Simulation summary

Task: estimate the HSE03 result for Ti substituting for Hf in Hf₂Ta₃Nb₃C₈ [C2/m, No. 12] (1 in 4).
Answer: mean density of states in a window of roughly ±0.4 eV centred on E_F 0.276 states/eV per atom

Task: estimate the PBEsol+D3 result for BaSrMgS₂I₂ [I4mm, No. 107].
Answer: formation enthalpy -2.21 eV/atom

Task: estimate the PET-OMAD-S (machine-learned potential) result for HfZr₄N [P1̄, No. 2] (remark: without LO-TO splitting).
Answer: maximum zone-center phonon frequency (no LO-TO splitting) 533 1/cm

Q: What does r²SCAN give for the neutral Ge vacancy in Mg₂RhAl₄Ge₂ [C2/m, No. 12] (36-atom cell)?
A: The mean density of states in a window of roughly ±0.4 eV centred on E_F is 0.228 states/eV per atom.

Task: estimate the r²SCAN result for a Sr₂CaAg₆(101̄0) slab [P6/mmm, No. 191] (7.1 Å film).
Answer: specific surface energy 0.78 J/m²

Task: estimate the PBEsol result for the neutral P vacancy in CaCo₄P₂ [P4₂/mnm, No. 136] (28-atom cell).
Answer: mean density of states in a window of roughly ±0.4 eV centred on E_F 1.089 states/eV per atom, spin polarization near the Fermi level -4.75 %, net magnetic moment of the simulation cell (spin only) 1.95 μB and maximum site-projected spin moment 0.299 μB

Q: What does r²SCAN+rVV10 give for the neutral Be vacancy (site 2 of 4) in Be₄CdZn₃Te₈ [P3m1, No. 156] (48-atom cell) (remark: doubtful: the moment doesn't fit the electron count, so bands are partly filled on this k-mesh)?
A: The net magnetic moment of the simulation cell (spin only) is 1.128 μB and the maximum site-projected spin moment is 0.145 μB.

Task: estimate the HSE06 result for LaH₆P₃O₁₂ [P3, No. 143].
Answer: lattice constant a 6.790 angstrom and unit-cell parameter c 6.157 angstrom

Q: What does HSE06 give for a half-Heusler NbCoGe(110) slab (10.0 Å film)?
A: The calculated smallest direct gap is 0.307 eV.

Task: estimate the r²SCAN result for a Cd₄HgSSe₄(100) slab [Imm2, No. 44] (4.3 Å film).
Answer: conduction band minimum below the vacuum level 4.02 eV

Task: estimate the PBEsol result for CoPdSi [P4/nmm, No. 129].
Answer: lowest zone-centre optic mode frequency (negative when imaginary) 127.3 1/cm

Q: What does r²SCAN+rVV10 give for TiMo [Pmmn]?
A: The mean density of states in a window of roughly ±0.4 eV centred on E_F is 1.095 states/eV per atom.

Task: estimate the HSEsol result for Mg₃Hf₂TiN₆ [C2/m, No. 12] (remark: doubtful).
Answer: m_e* 0.41 m_e

Q: What does HISS give for an ordered Mg₀.₅Hg₀.₅O(001) slab [C2/c, No. 15] (8.0 Å film)?
A: The conduction band minimum below the vacuum level is 2.50 eV.

Task: estimate the r²SCAN result for Au substituting for Al in alpha-titanium aluminum carbide 312 (1 in 8).
Answer: mean density of states in a window of roughly ±0.4 eV centred on E_F 0.334 states/eV per atom

Task: estimate the PBEsol result for Ag₆Au [Fmmm, No. 69].
Answer: mean density of states in a window of roughly ±0.4 eV centred on E_F 0.264 states/eV per atom

Q: What does PBEsol give for Fe substituting for Co in Sc₂Ru₃Co [R3̄m, No. 166] (1 in 4)?
A: The substitution energy E_sub is 0.12 eV.

Q: What does LDA give for RuZn₃Cd₃ [C2/m, No. 12]?
A: The mean density of states in a window of roughly ±0.4 eV centred on E_F is 0.382 states/eV per atom.

Task: estimate the r²SCAN result for the (110) surface of Fe3Co3Pt2Ni2 [P4mm] (7.9 Å film).
Answer: mean density of states in a window of roughly ±0.2 eV centred on E_F 0.641 states/eV per atom, spin polarization near the Fermi level -56.60 % and maximum site-projected spin moment 3.234 μB

Q: What does PBEsol give for the (110) surface of ZnSn4 [Ccce] (11.3 Å film)?
A: The specific surface energy is 0.46 J/m².

Task: estimate the SG4 result for a Sc₅HfN₄(100) slab [C2/m, No. 12] (20.2 Å film) (remark: doubtful: it includes the strain energy of another functional's geometry).
Answer: specific surface energy 1.26 J/m²

Q: What does LDA give for I substituting for Te (next to 4 Cd) in ordered Mg₀.₂₅Cd₀.₇₅Te [Pmm2, No. 25] (6.25% I)?
A: The calculated widest DOS gap near the Fermi level E_F is 0.797 eV and the calculated E_LUMO − E_HOMO is 0.000 eV.

Q: What does HSE06 give for the neutral As vacancy (site 3 of 6) in InAl₂As₃ [P3m1, No. 156] (36-atom cell) (remark: doubtful)?
A: The net magnetic moment of the simulation cell (spin only) is 1 μB.

Task: estimate the rev-vdW-DF2 result for Au₃Sb₂ [Ibam, No. 72].
Answer: mean density of states in a window of roughly ±0.4 eV centred on E_F 0.414 states/eV per atom

Q: What does SevenNet-0 (machine-learned potential) give for GaAlSbP [Pm, No. 6]?
A: The polycrystalline shear modulus in the Voigt-Reuss-Hill approximation is 21.80 GPa, the E_VRH is 58.34 GPa, the maximum phonon frequency at Γ (simulation cell) is 371.0 1/cm, the formation energy referenced to the R3m phases of GaAlSb₂ and GaAlP₂ is 60.42 meV per atom, the Poisson's ratio from the Hill-averaged bulk and shear moduli is 0.338 and the empirically estimated Vickers hardness is 3.292 GPa.

Task: estimate the PBEsol+SOC result for a gadolinium oxytelluride(101) slab [I4/mmm, No. 139] (11.2 Å film).
Answer: net spin moment 2.78 Bohr magnetons per atom

Task: estimate the r²SCAN result for the neutral Mg vacancy in magnesium molybdate [Cmcm, No. 63] (36-atom cell).
Answer: calculated widest DOS gap near the Fermi level E_F 3.208 eV and calculated E_LUMO − E_HOMO 0.678 eV
Measurements on MgMoO4 (C2/m) find an optical gap of 4.97 eV (the energy at which the edge's Urbach tails converge, from 100 to 500 K, by optical absorption, on a single crystal).

Q: What does PBEsol give for CsVS₃ [P1̄, No. 2]?
A: The net spin moment is 0.09 Bohr magnetons per atom.

Q: What does PBEsol+DMFT give for Al substituting for Zn in In₂MnZnF₆ [Fm3̄m, No. 225] (1 in 4)?
A: The maximum long-time d-shell magnetic moment in the paramagnetic phase is 4.914 μB and the max. instantaneous d moment is 4.923 μB.

Task: estimate the PBEsol result for a Ba₅Sb₄(001) slab [Cmce, No. 64] (9.0 Å film).
Answer: conduction band minimum below the vacuum level 1.71 eV

Task: estimate the HSE06 result for a HfNbTi₂C₄(010) slab [Cm, No. 8] (6.3 Å film).
Answer: work function 3.28 eV

Q: What does DD-r²SCANH give for Sr₄PBr₅ [C2/m, No. 12]?
A: The calculated energy band gap is 3.94 eV.